LaGe (Pnma): theory against experiment

Resistivity at 300 K. Calculations give 66.93 μΩ cm with PBEsol and 81.75 μΩ cm with r2SCAN. Measurements give 67 μΩ cm (298 K).

Band gap. Calculations give 0.00 eV with PBE, 0.00 eV with OFR2, 0.00 eV with WC, 0.00 eV with PBEsol, 0.00 eV with LDA, 0.00 eV with r2SCAN, 0.00 eV with HISS, 0.00 eV with HSE06, 0.00 eV with r2SCAN+rVV10 and 0.00 eV with r2SCAN+SOC. Experiment gives 0 eV (a metal, no gap).